Relaxed structures from a DFT study of 2H-WSe2 (P63/mmc) with Sb on 6.25% of the Se sites (2.0×10²¹ cm⁻³); bulk layered crystal, periodic array of neutral dopants, at the undoped r2SCAN+rVV10 lattice

They can include metastable forms, forms that only their symmetry keeps from distorting, and reference structures, such as a clean host or a free molecule. Many lattices were held, and may come from another functional.

A doped cell (W8SbSe15, net moment 0.5 μB), relaxed in r2SCAN+rVV10 on the undoped crystal's lattice:
{"group": "P3m1", "cell": {"a": 6.6, "c": 13.151}, "sites": [["Sb", "1b", "1/3", "2/3", 0.6015], ["Se", "1a", 0, 0, 0.1202], ["Se", "1a", 0, 0, 0.3744], ["Se", "1b", "1/3", "2/3", 0.8815], ["Se", "3d", 0.0005, 0.5002, 0.1205], ["Se", "3d", 0.3328, 0.1664, 0.8806], ["Se", "3d", 0.3332, 0.1666, 0.6277], ["Se", "3d", 0.5007, 0.0013, 0.3739], ["W", "1a", 0, 0, 0.7538], ["W", "1b", "1/3", "2/3", 0.2478], ["W", "3d", 0.0043, 0.5022, 0.7546], ["W", "3d", 0.3329, 0.1665, 0.247]]}
